compound, symmetry, case, measured, method, result
Ga16O40RhSbSn6, "P1, triclinic", -, -, r²SCANh, computed band gap with SOC 2.30 eV; crystal density 5.92 g/cm^3; energy above the convex hull of competing phases 88 meV per atom
AsFeO3, "Pnma, orthorhombic", -, -, r²SCAN+U, crystal density 5.44 g/cm^3; energy above the convex hull of competing phases 130 meV per atom
WReON3H2, Pm, -, -, r²SCAN+rVV10, crystal density 9.71 g/cm^3; energy above the convex hull of competing phases -35 meV per atom; cohesive energy of the solid 5.54 eV per atom
Ge2HfNaOTaV2(001) surface, "P4/nmm, tetragonal", -, -, r²SCAN, E_vac − EF 1.57 eV
Ga4Mg9Ni6O21, "P-1, triclinic", -, -, r²SCAN+U, V/N 9.6 Å^3/atom
AgBeGaTe3, "Cm, monoclinic", -, -, r²SCAN+rVV10, crystal density 5.77 g/cm^3; energy above the convex hull of competing phases 26 meV per atom; cohesive energy of the solid 3.26 eV per atom
Gd2LuNO5Ti, "Cmc2_1, orthorhombic", -, -, r²SCAN, formation energy from the elements -3.34 eV per atom
Bi2GeI2, R-3m, -, -, HSE06+D3, formation energy from the elements -0.13 eV per atom
CuN8Na7O8Si8, "P1, triclinic", -, -, r²SCAN+rVV10, G 65 GPa; tensile modulus 163 GPa
Cl3SrTl, "Pnma, orthorhombic", -, -, r²SCAN+rVV10, crystal density 4.25 g/cm^3; cohesive energy of the solid 3.85 eV per atom
NaSc6SiBr12, R-3, -, -, r²SCAN, V/N 27.7 Å^3/atom
Fe3Ga2Mn4(001) surface, "P-1, triclinic", -, -, r²SCAN, E_vac − EF 4.20 eV
FeRbSe2, "C2/c, monoclinic", -, -, r²SCAN+rVV10, V/N 29.0 Å^3/atom
GeMg2Ni3, "R-3m, rhombohedral", -, -, r²SCAN, bulk elastic modulus 132 GPa
As3TeZr3, "I-43m, cubic", -, -, r²SCAN, formation energy from the elements -1.16 eV per atom
NiIr3, P63/mmc, (10-10) surface, -, r²SCAN, E_surf 2.34 J/m²
Ga2Nb, "Cmmm, orthorhombic", -, -, r²SCAN, G 69 GPa; tensile modulus 177 GPa
trirutile Cr2O6Te, -, "ion: Cu, by: interstitial, directions: 1", -, "HSE06 (on a learned potential's structures, which DFT didn't relax again where its forces were small, with any size correction from that potential's own relaxations, and in HSE06's lattice)", lowest barrier to long-range interstitial Cu migration with the HSE06 hybrid functional 1.20 eV
SiC (silicon carbide), "Cmc2_1, orthorhombic", -, "SiC (β (cubic), F-43m): bulk modulus 224 GPa", r²SCAN, bulk elastic modulus 217 GPa
AsB3P2, "Cmc2_1, orthorhombic", hydrogen interstitial defect, -, "the study of a defect (r²SCAN, against HSE06's band edges)", "defect formation energy (DFE) with EF at the center of the band gap, under defect-favoring growth conditions 3.08 eV"
Co2NiSn6, "Immm, orthorhombic", -, -, r²SCAN, formation energy from the elements -0.02 eV per atom
VO(AsO4) (vanadyl arsenate), "P2_1/c, monoclinic", -, -, r²SCAN+rVV10, V/N 13.0 Å^3/atom
CaCN2 (calcium cyanamide), "R-3m, rhombohedral", -, volume 14.54 Å³/atom (diffraction), r²SCAN, V/N 14.5 Å^3/atom
BrO7Ta3, "Cmcm, orthorhombic", -, -, r²SCAN, r2SCAN electronic dielectric constant 4.65